DFT results

- Hf2Zr3N5 [R-3m, no. 166], +1.2% uniaxial strain parallel to [1-100]: PBEsol cell volume per atom 11.7 Å³/atom
- TaMo2 [Fmmm, no. 69]: PBE electronic density of states near the Fermi level (within about 0.2 eV) 0.534 states/eV per atom
- Nb2WCrN4 [Pmm2, no. 25]: LAK total magnetic moment per atom 0.24 Bohr magnetons per atom
- ZnSiN2 [P21/c, no. 14], biaxial ε∥ = -1.5%, (001) plane: PBE cell volume per atom 10.9 Å³/atom
- Sr2CuO2Br2 [I4/mmm, no. 139], biaxial ε∥ = -2.4%, (100) plane: PBE+D3(BJ) cell volume per atom 18.9 Å³/atom [expt.: unstrained Sr2CuO2Br2 (I4/mmm): volume 19.50 Å³/atom (diffraction)]
- Ni3Cu2Al5 [P4/mmm], -1.5% uniaxial strain along [110]: PET-OMat-S (machine-learned potential) strain energy Es 1.320 meV per atom, uniaxial stress (tension positive) -2.252 GPa
- Ag3AuCu2Sn2 [Amm2], -0.75% biaxial strain in the (001) plane: PBE theoretical energy gap 0.00 eV
- cubic perovskite RbGeI3, pressurized to 1 GPa: CHGNet 0.3.0 (machine-learned potential) cell volume per atom 41.2 Å³/atom [expt.: RbGeI3 (Pm-3m) at ambient pressure: volume 43.07 Å³/atom (diffraction)]
- HfTa3C4 [Pm-3m]: MACE-MPA-0 (machine-learned potential) lowest optical-branch frequency at the BZ center (negative for an imaginary mode) 131.8 cm^-1
- CaZnF2I2 [R-3m, no. 166]: PET-MAD-S 1.6+D3(BJ) (machine-learned potential) (remark: without LO-TO splitting) highest-frequency Γ mode without LO–TO splitting 447 cm^-1
- Ba2ZrTiO6 [P4/mmm, no. 123], (110)-plane biaxial strain: -2.4%, cell clamped out of plane: PBE theoretical energy gap 2.23 eV [expt.: unstrained Ba2ZrTiO6 (alloy, Pm-3m): band gap 3.3 eV (diffuse reflectance)]
- Au2Cu2InSn [I4mm, no. 107]: PBE+D3(BJ) electronic density of states near the Fermi level (within about 0.2 eV) 0.306 states/eV per atom
- Cu2InGaO4 [P-3m1, no. 164]: SevenNet-l3i5 (machine-learned potential) modulus of rigidity (Hill average) 43.36 GPa, VRH-averaged elastic modulus E 117.9 GPa, C11 176.1 GPa, C12 89.28 GPa, C13 106.0 GPa, C33 396.4 GPa
- LaY3O6 [P3m1]: PBE hole eff. mass (directional harmonic avg.) 1.108 m₀
- ScTaO4 [Pmn21, no. 31]: r2SCAN ΔEf -3.34 eV atom⁻¹
- NbTi3Si2Ge2 [Pmmm, no. 47], pressurized to 2.5 GPa: PET-OMat-S (machine-learned potential) cell volume per atom 15.5 Å³/atom